First-principles data

* rhombohedral PtCu₂Au₇AlO₂ (No. 160): r²SCAN+rVV10 average volume per atom 14.4 Å³/atom
* monoclinic Sb₂O₃ (No. 14): r²SCAN+rVV10 average volume per atom 17.0 Å³/atom [experimental value: Sb2O3 (Fd-3m): volume 17.34 Å³/atom (diffraction)]
* hexagonal WMoTe₄ (No. 187): optB86b-vdW average volume per atom 25.6 Å³/atom
* rhombohedral LiInTe₂ (No. 166): r²SCAN+rVV10 average volume per atom 26.9 Å³/atom
* orthorhombic YCuSi₂ (No. 63): r2SCAN average volume per atom 16.8 Å³/atom
* rhombohedral Co₃In₂S₂ (No. 166): r2SCAN average volume per atom 15.9 Å³/atom [experimental value: volume 15.93 Å³/atom (diffraction)]
* rhombohedral Li₃SbS₃ (No. 160): HSE06 average volume per atom 19.8 Å³/atom
* trigonal LaAlSiH (No. 156): r2SCAN average volume per atom 17.8 Å³/atom